Simulation summary

Task: estimate the revPBE result for a sheet of TiS3 (space group P21/m) (1 layer).
Answer: ionisation energy 5.37 eV

Q: What does r²SCAN give for Hf substituting for Zr in ZrNb2CN2 (space group C2/m) (1 in 5)?
A: The unit cell dimension a is 5.529 Å, the b is 9.488 Å, the lattice parameter c is 3.197 Å, the average of the 6 shortest interatomic distances from the doping site is 2.240 Å and the relative change in mean atomic volume is -0.292 %.

Q: What does PBE give for trigonal PtSb2(10-10) (space group P-3m1) (slab thickness = 3.5 Å)?
A: The work function Φ is 4.75 eV.

Task: estimate the PBE result for rhombohedral Zr3C2(0001) (space group R-3c) (slab thickness = 8.0 Å).
Answer: work function Φ 4.42 eV

Task: estimate the r²SCAN result for rhombohedral ordered Lu3Al0.5Ga0.5O6 (space group R-3).
Answer: calculated VBM–CBM gap 4.62 eV

Q: What does PBEsol give for monoclinic CoNiSi2(001) (space group P2_1) (slab thickness = 13.3 Å)?
A: The average DOS within approximately ±0.2 eV of the Fermi level is 0.480 states/eV per atom.

Task: estimate the MACE-MPA-0+D3(BJ) (machine-learned potential) result for a neutral vacant silicon site in sinoite (Si2N2O) (30-atom cell, μ_i = μ_i(pure element)).
Answer: formation energy 12.23 eV

Q: What does PBEsol give for hexagonal Hf5GaSn3 (space group P6_3/mcm)?
A: The unit cell dimension a is 8.538 Å and the lattice parameter c is 5.754 Å.
In the lab, Hf5GaSn3 (P63/mcm) shows a = 8.556, c = 5.786 Å (single crystal, single-crystal X-ray diffraction).

Q: What does rSCAN give for Fe substituting for Ni in MoNiSi (space group F-43m) (1 in 8) (remark: doubtful)?
A: The average DOS within approximately ±0.4 eV of the Fermi level is 0.696 states/eV per atom, the near-E_F spin polarization is 38.12 %, the total spin magnetic moment of the cell is 12.43 μB and the maximum local spin moment is 1.466 μB.

Task: estimate the PBE result for orthorhombic TaNbO5 (space group Amm2).
Answer: density 5.956 g/cm3, mean nearest-neighbour distance 1.940 Å, unit cell dimension a 3.881 Å, b 3.862 Å, lattice parameter c 13.16 Å and mean nearest-neighbour (NN) distance of tantalum for a coordination number of 6 1.999 Å

Q: What does PET-OMat-S (machine-learned potential) give for vacancy-ordered double perovskite Rb2TiCl6(111) (space group Fm-3m) (slab thickness = 22.8 Å)?
A: The specific surface energy is 0.04 J m⁻².

Task: estimate the PBEsol result for Sn substituting for In in YScInN3 (space group Imm2) (1 in 9).
Answer: calculated largest energy gap near the Fermi level 1.140 eV and calculated ε(lowest unoccupied) − ε(highest occupied) 0.000 eV

Q: What does PBEsol give for a bismuth atom occupying a selenium lattice site (site 2 of 3) in monoclinic ZnCr2O2Se2 (space group Cm) (sublattice concentration 1/8)?
A: The substitution energy E_sub is 2.03 eV.

Task: estimate the PBE result for wurtzite ZnS(11-20) (slab thickness = 5.8 Å).
Answer: ionisation energy 6.24 eV
As measured, ZnS (phase not stated) has an ionisation energy of 7.5 eV (photothreshold).

Q: What does SevenNet-0+D3(BJ) (machine-learned potential) give for tetragonal CsLiTeO4 (space group I-4)?
A: The E_f is -1.53 eV/atom.

Q: What does PBE give for a neutral nitrogen interstitial in tetragonal ordered Hf0.5Zr0.5N (space group P4/mmm) (32-atom cell, μ_i = μ_i(pure element))?
A: The formation energy is 2.91 eV.

Task: estimate the r²SCAN result for tetragonal RuNiAl2(110) (space group P4/mmm) (slab thickness = 6.3 Å).
Answer: specific surface energy 2.12 J m⁻²

Q: What does HSE06 give for a sheet of WMoTe4?
A: The electron affinity (EA) is 3.45 eV.

Q: What does mBJ give for monoclinic YSc3AlN5 (space group Cm)?
A: The calculated largest energy gap near the Fermi level is 1.232 eV and the calculated ε(lowest unoccupied) − ε(highest occupied) is 1.232 eV.

Q: What does PBEsol give for rhombohedral PbSnSTe (space group R3m)?
A: The atomic volume is 28.1 A^3/atom.

Task: estimate the PBEsol result for a neutral H interstitial in YNbO4 (space group P2/c) (24-atom cell, from the pure elements).
Answer: formation energy 1.59 eV

Q: What does PBEsol give for a (110) film of CaAu2Cd (about 7 Å thick, with Ag for the outermost Ca)?
A: The mean nearest-neighbour distance is 2.827 Å, the thickness d from the bottommost to the topmost atom is 4.571 Å and the distance from a substituent to the closest unsubstituted atom of the slab is 2.791 Å.

Q: What does r²SCAN give for tetragonal KNi2Se2(101) (space group I4/mmm) (slab thickness = 3.7 Å)?
A: The calculated VBM–CBM gap is 0.00 eV.
As measured, bulk KNi2Se2 (I4/mmm) has a band gap of 0 eV (metallic, no gap).

Task: estimate the r²SCAN result for cubic SrSi2 (space group P4_332).
Answer: E_f -0.43 eV/atom
Experimentally, SrSi2 (I41/amd) has a formation enthalpy of -120.9 kJ/mol (298 K, Knudsen effusion mass spectrometry and weight loss).